Simulation summary

Compound, Symmetry, System, Method, Remark, Result, experiment
O8 Se1 Te3, "C2, No. 5", at 8 GPa, r2SCAN, -, average volume per atom 12.9 A^3/atom, O8 Se1 Te3 (P-1) at ambient pressure: volume = 14.64 Å³/atom (diffraction)
As1 N1 Y2, "P4/mmm, No. 123", at 5 GPa, HSE12, -, calculated bandgap energy 0.00 eV, -
Co1 Gd2 Ir5 Pt4, "Immm, No. 71", -, HSE06, doubtful: the cell isn't fully relaxed, enthalpy of formation -0.56 eV atom⁻¹, -
HfNb2CN2, Immm, -, r2SCAN, -, average volume per atom 11.3 A^3/atom, -
Pd, "Cmcm, No. 63", -, PBEsol, -, DOS within ~0.4 eV of EF 1.805 states/eV per atom, -
F5 Pd1 Rb2, "P4/mmm, No. 123", (100) in-plane biaxial strain of +2.4%, rev-vdW-DF2, -, DOS within ~0.2 eV of EF 0.076 states/eV per atom; total energy per atom referenced to zero strain 5.322 meV per atom; avg. in-plane stress (+ = tension) 1.623 GPa, -
Ba1 In1 Sn1 Zn1, "R3m, No. 160", -, PBEsol, -, room-temperature resistivity 61.4 μΩ cm, -
Al3 C3 Ta1 Zr5, "Cm, No. 8", -, rev-vdW-DF2, doubtful: it includes the strain energy of another functional's geometry, mixing energy relative to Zr2AlC and Ta2AlC in the R3m structure -10.45 meV per atom, -
Al1 B2 N3, "Cm, No. 8", at 5 GPa, HSE06, -, calculated minimum direct energy gap 4.616 eV, -
MgZnTh2N4, Pmm2, -, r2SCAN, -, calculated bandgap energy 0.94 eV, -
Mo1 S3 Te1 Zr1, "P3m1, No. 156", at 4 GPa, SCAN+rVV10, "doubtful: a missing or small moment may come from starting with too little spin, or none", magnetic moment 0.00 μ_B/atom, -
Ir1 Rb1 Te2, "P63/mmc, No. 194", -, HSE06, doubtful: it includes the strain energy of another functional's geometry, enthalpy of formation -0.68 eV atom⁻¹, -
CdInPSe, R3m, -, r2SCAN+D3(BJ)-ATM, -, calculated bandgap energy 0.99 eV, -
Hg1 Mn4 Se1 Te4, "I-4, No. 82", -, r2SCAN, not the ground state, average volume per atom 31.4 A^3/atom, -
As1 In1, "Pa-3, No. 205", -, PET-MAD-S 1.6+D3(BJ) (machine-learned potential), -, average volume per atom 25.6 A^3/atom, As1 In1 (F-43m): volume = 27.79 Å³/atom (diffraction)
Cd5Zn3Se4Te4, R3m, -, PBEsol, -, a 4.320 Å; unit cell dimension c 85.44 Å; ρ 5.715 g/cm^3; average nearest-neighbor distance ⟨dNN⟩ 2.615 Å, -